olivine Cd₂GeO₄ / r2SCAN / lattice constant a 11.195 Å / lattice constant b 6.596 Å; vs experimental value: a = 11.12, b = 6.57, c = 5.19 Å (diffraction, on the paper's own axes)
BN [F-43m] / MS2 / bulk modulus 397 GPa; vs experimental value: bulk modulus 382 GPa (zincblende, angle-dispersive XRD)
BiCsGeS₄ [#14] / r2SCAN+D3 / formation energy -0.8 eV/atom
AlB2-type UB₂ / LAK / spin moment of U 1.27 μB